First-principles data

When cubic AgCuF3 (Pm-3m) is calculated with MGGAC, the density of states within about 0.2 eV of the Fermi level is 0.344 states/eV per atom. We ran r2SCAN+D3(BJ) on rhombohedral Ag2Cl6Te (R-3) (R-3 order with 33% unlike pairs) (remark: doubtful: a label or description may not fit the structure that was computed) and found that its volume is 25 Å³/atom. We ran r2SCAN on cubic double perovskite BYNO and found that its lattice constant a is 8.459 Å, its density is 6.063 g/cm³, its mean distance to the nearest neighbour is 2.219 Å, its shortest distance from Y to its first shell of neighbours is 2.234 Å and its longest distance from Y to its first shell of neighbours is 2.234 Å. When Ba2YNbO6 (Fm-3m) is measured, a = 8.441 Å (X-ray powder diffraction) and the density is 6.11 g/cm³. We ran r2SCAN on hexagonal AuIn4Ni7 (P-6m2) and found that its reflectance at 589 nm is 47.11 %, its refractive index at 589 nm is 2.324, its extinction coefficient at 589 nm is 2.555, its refractive index at 193 nm is 1.365 and its extinction coefficient at 193 nm is 2.167. We ran rev-vdW-DF2 on alpha-tin selenide and found that its mean electron effective mass is 0.16 m_e. We ran PBEsol on tetragonal Co8PtRh (P4/m) (+3% biaxial strain in the (001) plane) and found that its density of states within about 0.2 eV of the Fermi level is 1.229 states/eV per atom, its spin polarisation near the Fermi level is -65.31 %, its largest spin moment on one atom is 1.707 μB and its mean in-plane stress, positive in tension is 6.373 GPa. We ran r2SCAN on Ag2Cu4Pt (Imm2) and found that its density of states within about 0.2 eV of the Fermi level is 0.312 states/eV per atom. When cubic LaNaO6Ta2 (Fm-3m) is calculated with r2SCAN, the density of states within about 0.2 eV of the Fermi level is 0.286 states/eV per atom. We ran PBEsol on rhombohedral LiO6RhSi2 (R3) and found that its volume is 8 Å³/atom. We ran PBEsol on tetragonal Ni2RuSi5Ti2 (I4mm) (I4mm order with 69% unlike pairs) and found that its volume is 13 Å³/atom. When tetragonal BiGa2Mg5 (I4/mmm) (+0.8% biaxial strain in the (001) plane) is calculated with v2-sregTM, the density of states within about 0.2 eV of the Fermi level is 0.404 states/eV per atom. When monoclinic Mg2P3SbSn2 (C2) is calculated with r2SCAN, the theoretical band gap is 1.2 eV.